Calculated properties

* LiTl2GaF6 (P-3m1, trigonal): HSE06 formation energy per atom -2.47 eV/atom
* CoPt5 (P-62m, hexagonal): PBEsol+DMFT calculated band gap Eg 0.00 eV
* HfZr2C3(110) surface (I4/mmm, tetragonal), 9.3 Å thick layer: r²SCAN+D3(BJ)+SOC D(E) averaged from about 0.2 eV below to about 0.2 eV above EF 0.148 states/eV per atom
* RhPt2Zn (R-3m), (10-10) surface, 7.9 Å film: HISS D(E) averaged from about 0.2 eV below to about 0.2 eV above EF 0.334 states/eV per atom, largest atomic spin magnetic moment 1.633 Bohr magnetons
* ordered In0.75Ga0.25P(100) surface (I-42m, tetragonal), 11.5 Å thick layer: GGA-PBEsol conduction band minimum below the vacuum level 4.03 eV
* InAlSbAs(11-20) surface (P3m1, trigonal), 4.3 Å thick layer: HISS conduction band minimum below the vacuum level 3.48 eV
* W2Mo (Cmcm), (001) surface, 11.1 Å film: PET-OMAD-S (machine-learned potential) E_surf 3.33 J m-2
* Sr4Ag (Pm-3m, cubic), neutral point defect H(i), 35-atom host supercell: r²SCAN D(E) averaged from about 0.4 eV below to about 0.4 eV above EF 0.953 states/eV per atom
* Ca3Mg3In8 (C2/m), neutral Mg vacancy (next to 6 In and 2 Mg), 28-atom cell, from the pure elements: GAM (remark: doubtful: it includes the strain energy of another functional's geometry) formation energy 0.41 eV
* Pt3Cu (R-3m), (11-20) surface, 6.8 Å film: PET-OMat-S (machine-learned potential) E_surf 1.93 J m-2
* P4N6O (Pnnm), (010) surface, 6.9 Å film: AM05 (remark: doubtful: it includes the strain energy of another functional's geometry) E_surf 1.16 J m-2
* Y2ScGaN4(010) surface (C2/m, monoclinic), 8.1 Å thick layer: r²SCAN mean NN distance 2.072 Å, geometric slab thickness excluding atomic radii 7.280 Å, shortest interatomic distance 1.775 Å
* SnAs, slab cut parallel to the (110) plane, approximately 12 Å thick, with Ge on the outermost Sn sites: r²SCAN calculated band gap Eg 0.00 eV
* KRhSe2 (P-3m1), (11-20) surface, 9.6 Å film: r²SCAN+rVV10 ionization potential (IP) 3.79 eV
* VCo3 (Pm-3m, cubic), point defect Ge(Co), substitution level 1/24: GGA-PBEsol substitution energy E_sub -0.43 eV
* MgZn2WN4 (I-42m), (100) surface, 4.7 Å film: GGA-PBEsol E_surf 2.14 J m-2
* ordered InP0.375As0.625 (R3m, rhombohedral), neutral point defect V(As) (site 5 of 5), 48-atom supercell, elemental reference states: HSE06 (remark: doubtful: it includes the strain energy of another functional's geometry) formation energy 3.06 eV
* Mg3CdZn2S6 (R3m, rhombohedral), point defect O(S) (site 5 of 6), substitution level 1/18: GGA-PBEsol (remark: doubtful: it relaxed to a cell whose proportions differ from the given one's by over 8%) substitution energy E_sub -0.93 eV
* Hf3N4(10-11) surface (R-3m, rhombohedral), 14.6 Å thick layer: r²SCAN ionization potential (IP) 5.44 eV
* LiH4PCO3 (P21/c, monoclinic): rVV10 volume 9.9 Å³/atom [lab value: volume 9.95 Å³/atom (85 K, diffraction)]
* MnFe3Co2 (Cmmm): PBEsol+DMFT largest persistent d-electron local moment in the paramagnet 2.815 Bohr magnetons, largest instantaneous d-shell moment m_inst 3.178 Bohr magnetons
* SrNi2Ga2, slab cut parallel to the (101) plane, around 12 Å in thickness, indices relative to the ordered structure's axes, outermost Ga exchanged for Si: GGA-PBEsol D(E) averaged from about 0.2 eV below to about 0.2 eV above EF 0.515 states/eV per atom
* LaB4C4 (P-6m2, hexagonal): WC formation energy per atom -0.09 eV/atom
* Ti3Cu2Al4(010) surface (C2/m, monoclinic), 6.4 Å thick layer: GGA-PBEsol E_surf 1.90 J m-2
* NaCl-type YS(001) surface, 10.9 Å thick layer: r²SCAN D(E) averaged from about 0.2 eV below to about 0.2 eV above EF 0.490 states/eV per atom
* Sc2NiZn3 (R-3m, rhombohedral): r²SCAN a-axis lattice constant 5.101 Å, c lattice constant 12.55 Å
* La4Pd2Ag5 (P2/m, monoclinic): HSE06 (remark: doubtful: it includes the strain energy of another functional's geometry) formation energy per atom -0.47 eV/atom
* PtAu3Ag4 (P-1, triclinic), neutral point defect V(Pt), 32-atom host supercell: GAM D(E) averaged from about 0.4 eV below to about 0.4 eV above EF 0.312 states/eV per atom
* Ni4CuAg2 (Cmcm, orthorhombic): EAM (force field) volume 13.2 Å³/atom
* MgSnSi2O7 (C2), Al substituting for Si, 1 in 6: r²SCAN substitution energy E_sub 2.38 eV
* SrSnTeO6(11-20) surface (P312, trigonal), 10.7 Å thick layer: rVV10 ionization potential (IP) 6.90 eV
* Pt2Zn4AlSi(11-20) surface (P-6m2, hexagonal), 8.4 Å thick layer: r²SCAN mean NN distance 2.476 Å, geometric slab thickness excluding atomic radii 6.554 Å, shortest interatomic distance 2.295 Å